Simulation summary

Calculations on NiAs-type ScTe (uniaxial [0001] strain of +2.4%, laterally clamped) with DFT (PBE) yield an electronic density of states near the Fermi level (within about 0.2 eV) of 0.860 states/eV per atom, an average band velocity magnitude at E<sub>F</sub> of 3.152 10⁵ m/s, a strain energy E<sub>s</sub> of 4.650 meV per atom and an axial stress under uniaxial loading (tensile positive) of 2.279 GPa.
With SevenNet-0 (machine-learned potential), we obtain for Hf2CP in P-3m1 a heat of formation of -1.1 eV per atom.
As measured, PdO (P42/mmc) has a band gap of 1.0 eV. Calculations on tetragonal PdO in P42/mmc with RPBE yield a theoretical bandgap energy of 0.0 eV.
With DFT (PBEsol), we obtain for Os in P63/mmc (+2.25% shear strain between [0001] and [1-100]) an electronic density of states near the Fermi level (within about 0.2 eV) of 0.591 states/eV per atom, an average band velocity magnitude at E<sub>F</sub> of 7.978 10⁵ m/s, a direction-averaged Drude plasma frequency of 8.583 eV, a bulk resistivity × MFP, directional mean of 5.474 10⁻¹⁶ Ω m², a strain energy E<sub>s</sub> of 5.980 meV per atom and a shearing stress of 6.128 GPa.
Calculations on scandium indium gallium nitride (Sc<sub>2</sub>InGaN<sub>4</sub>) in Cmmm, #65 with DFT (r2SCAN) yield a mass density of 6.053 g/cc, a mean distance to the closest neighbouring atom of 2.201 angstrom, a length of lattice vector a of 6.336 angstrom, a length of lattice vector b of 9.087 angstrom, a lattice constant c of 3.150 angstrom and an avg. NN distance at the Ga site (6 neighbors) of 2.181 angstrom.
Calculations on Mg4SiGe in P4/mmm with hybrid DFT (HSE06) yield a theoretical bandgap energy of 0.4 eV.
Calculations on Mg<sub>4</sub>TeSe<sub>3</sub> in Cm, #8 with GLLB-SC yield an electron band mass of 0.25 m_e.
With DFT (r2SCAN), we obtain for zirconium titanium nitride (ZrTiN<sub>2</sub>) in P-6m2, #187 a bulk resistivity at room temperature of 21 μΩ·cm.
Calculations on scandium indium nitride (ScInN<sub>2</sub>) in P-4m2, #115 ((001) in-plane biaxial strain of -1%) with PBEsol on HSE06 bands + SOC yield an electron mobility (directional average, 300 K) of 566.7 cm²/Vs, a directionally averaged electron mobility in the plane of the applied strain at T = 300 K of 607.2 cm²/Vs, a μ<sub>e</sub> at 300 K (⊥ strained plane) of 485.7 cm²/Vs, a p-type carrier mobility at 300 K (orientational average) of 43.92 cm²/Vs, a mean mobility of holes parallel to the strained plane at 300 K of 39.41 cm²/Vs and a μ<sub>p</sub> normal to the strained plane at 300 K of 52.94 cm²/Vs.
Measurements on GaAl2N3 (alloy, P63mc) find a band gap of 4.87 eV (film, optical transmittance and reflectance). With GW (G₀W₀@PBE), we obtain for gallium aluminum nitride (GaAl<sub>2</sub>N<sub>3</sub>) in I4/mmm, #139 ((100) in-plane biaxial strain of -2.25%) a theoretical bandgap energy of 4.3 eV.
In the lab, unstrained ZnS (P63mc) shows an electron mass of 0.28 m_e (experimental value quoted from Madelung's 1992 compilation). With DFT (PBEsol), we obtain for wurtzite ZnS ((0001) in-plane biaxial strain of +3%) an electron band mass of 0.16 m_e.
Calculations on HfMoC in P3m1 with DFT (r2SCAN) yield an electronic density of states near the Fermi level (within about 0.2 eV) of 0.486 states/eV per atom, an average band velocity magnitude at E<sub>F</sub> of 2.138 10⁵ m/s, a direction-averaged Drude plasma frequency of 1.811 eV, an unscreened plasma energy in the basal plane of 1.899 eV, a c-axis Drude plasma frequency of 1.619 eV and a bulk resistivity × MFP, directional mean of 32.19 10⁻¹⁶ Ω m².
As measured, KSnSb (P63mc) has a volume of 35.89 Å³/atom (diffraction). With PET-OMAD-S (machine-learned potential), we obtain for potassium tin antimonide (KSnSb) in P6<sub>3</sub>mc, #186 an average volume per atom of 36 Å³ per atom.
Calculations on calcium tin antimonide (CaSn<sub>2</sub>Sb<sub>2</sub>) in P-3m1, #164 with PET-OMAD-S (machine-learned potential) yield an elastic stiffness coefficient c<sub>11</sub> of 48.16 GPa, an elastic stiffness coefficient c<sub>12</sub> of 55.64 GPa, an elastic stiffness coefficient c<sub>13</sub> of 26.23 GPa, an elastic stiffness coefficient c<sub>33</sub> of 58.88 GPa and an elastic stiffness coefficient c<sub>44</sub> of 13.31 GPa.
Calculations on Ti<sub>2</sub>HfC<sub>2</sub>N in P-3m1, #164 with DFT (PBEsol) (remark: without LO-TO splitting) yield a highest optical phonon frequency at Γ of 672 cm-1.
Calculations on yttrium scandium gallium nitride (YScGa<sub>2</sub>N<sub>4</sub>) in P4mm, #99 with DFT (r2SCAN) (remark: doubtful) yield a harmonic mean of the directional hole effective masses of 0.692 m_e.
With DFT (r2SCAN), we obtain for Cs2HfI6 in Fm-3m a VRH shear modulus G of 5.69 GPa, a Young's modulus (Voigt–Reuss–Hill average) of 14.38 GPa, an elastic stiffness coefficient c<sub>11</sub> of 15.26 GPa, an elastic stiffness coefficient c<sub>12</sub> of 7.60 GPa and an elastic stiffness coefficient c<sub>44</sub> of 7.42 GPa.
As measured, unstrained CdSe (P63mc) has a hole mass of 0.6 m_e (density-of-states). With PW91, we obtain for zinc-blende CdSe in F-43m, #216 (under uniaxial strain of -0.8% in the [001] direction) a harmonic mean of the directional hole effective masses of 0.138 m_e, a strain energy E<sub>s</sub> of 0.182 meV per atom and an axial stress under uniaxial loading (tensile positive) of -0.189 GPa.
Calculations on magnesium aluminum silicide (MgAlSi) in P4/nmm, #129 with DFT (r2SCAN) yield a bulk modulus of 71 GPa.
With DFT-LDA, we obtain for rock-salt SrTe in Fm-3m an average volume per atom of 35 Å³ per atom.
With r2SCAN+rVV10, we obtain for InGaPAs in R3m (remark: doubtful: it includes the strain energy of another functional's geometry) a heat of formation of -0.4 eV per atom.
As measured, Pt (Fm-3m) has a bulk modulus of 276 GPa (fcc, 298 K, annealed). Calculations on Pt in Fm-3m, #225 with DFT (PBEsol) yield a bulk modulus of 291 GPa.
With DFT (PBEsol), we obtain for NbRh intermetallic in P6<sub>3</sub>/mmc, #194 a bulk resistivity at room temperature of 30 μΩ·cm.
In the lab, CdS (sphalerite, F-43m) at ambient pressure shows a band gap of 2.4 eV. With DFT-LDA, we obtain for zinc-blende CdS in F-43m (at 2 GPa) a theoretical lowest direct band-gap energy E<sub>dir</sub> of 0.926 eV.
As measured, KI (Fm-3m) has a volume of 43.78 Å³/atom (diffraction). Calculations on KI in Fm-3m with DFT (PBE) yield an average volume per atom of 46 Å³ per atom.
With DFT (PBE), we obtain for Ti2InC in P63/mmc (-1% biaxial strain in the (0001) plane) an electronic density of states near the Fermi level (within about 0.2 eV) of 0.304 states/eV per atom.
Experiment gives CsO2 (I4/mmm) a highest zone-centre phonon of 1137 cm⁻¹ (300 K, Raman). With DFT (PBEsol), we obtain for tetragonal CsO<sub>2</sub> (remark: without LO-TO splitting) a highest optical phonon frequency at Γ of 1189 cm-1.
With DFT (PBEsol), we obtain for Hg in P6/mmm, #191 an elastic stiffness coefficient c<sub>44</sub> of -0.97 GPa.
Calculations on Ga<sub>3</sub>Sr<sub>3</sub>SiGe<sub>2</sub>H<sub>3</sub> in R3, #146 with DFT (PBEsol) yield a bulk modulus of 53 GPa.
Measurements on Ti2AlN (H phase, P63/mmc) at ambient pressure find a density of 4.29 g/cm³ (from X-ray lattice parameters). Measurements on Ti2AlN (H phase, hexagonal, P63/mmc) at ambient pressure find a = 2.994, c = 13.61 Å. With DFT (PBEsol), we obtain for titanium aluminum nitride (Ti<sub>2</sub>AlN) in P6<sub>3</sub>/mmc, #194 (external pressure of 5 GPa) a length of lattice vector a of 2.937 angstrom, a lattice constant c of 13.40 angstrom, a mass density of 4.536 g/cc, a mean distance to the closest neighbouring atom of 2.231 angstrom, a shortest Ti–neighbor distance in the first coordination shell of 2.048 angstrom and a longest Ti bond length in the first coordination shell of 2.048 angstrom.
With DFT (PBEsol), we obtain for BAlP<sub>2</sub> in R3m, #160 an electron band mass of 0.32 m_e.
With SevenNet-l3i5 (machine-learned potential), we obtain for BeSO<sub>4</sub> in I-4, #82 ((001) biaxial strain, ε<sub>∥</sub> = +2%, ε<sub>⊥</sub> = 0) a strain energy E<sub>s</sub> of 1.793 meV per atom and a half-trace of the in-plane stress tensor (compression negative) of 1.139 GPa.